Computed values

crystal, space group, system, method, result, experiment
UCo6Ge6, P6/mmm, -, r²SCAN, shear modulus 89 GPa; modulus of elasticity 229 GPa, -
NaCl-type YSb, -, -, GGA-PBEsol, V/N 28.6 Å^3/atom, volume 29.28 Å³/atom (diffraction)
Mn5Al, "P-3m1, trigonal", -, r²SCAN, magnetic moment per atom 0.60 μ_B/atom, -
ErCuAs2, P4/nmm, -, r2SCAN+rVV10, E_form -0.95 eV atom⁻¹, -
Zn3BeS4, "R3m, rhombohedral", -, r²SCAN, ionisation energy of a hydrogen-like donor 49.0 meV; orbit radius of a donor electron in the hydrogenic model 17.5 Å; effective static dielectric constant seen by a point charge 8.4, -
Zr3Cu4Ge6, "I4/mmm, tetragonal", N interstitial (N_i), r²SCAN, interstitial nitrogen binding energy -1.22 eV; ΔV on adding one N atom 10.0 Å³; ΔM_tot of the cell on adding one N atom 0.00 Bohr magnetons, -
YCo4B, "P6/mmm, hexagonal", -, r²SCAN, B0 165 GPa, -
Mg2WPd9(001), "P4/mmm, tetragonal", -, r²SCAN, γ_surf 1.56 J/m^2, -
Cu15Au4Ge, P4/mmm, (115) surface, r²SCAN, electron work function 4.88 eV, -
B2 RuGa(211), -, -, r²SCAN, γ_surf 2.16 J/m^2, -
Nb2NiAs(100), "P21/m, monoclinic", -, the study of adsorption in HSE06+D4 (starting from r2SCAN's structures), ΔE_H* (HSE06+D4) -0.97 eV, -
ordered GeSe0.875S0.125(001), "P-1, triclinic", -, r2SCAN+D4, γ_surf 0.22 J/m^2, -
Ba3In2O6, "I4/mmm, tetragonal", -, r2SCAN+rVV10, volumetric mass density 6.49 g/cm3; ΔE vs. competing phases -20 meV atom⁻¹; E_coh 5.12 eV atom⁻¹, -
Ag2InBSe4, "I-4, tetragonal", -, an optimally tuned hybrid (PBE-based), tuned short-range Hartree–Fock exchange fraction 29.8 %; Wannier function spread (tuning orbital) 2.55 Å², -
Sr7Cu8MnO16, "I-4m2, tetragonal", -, r2SCAN+U, V/N 12.9 Å^3/atom, -
Th2Al(332), "I4/mcm, tetragonal", -, r2SCAN+rVV10, electron work function 3.55 eV, -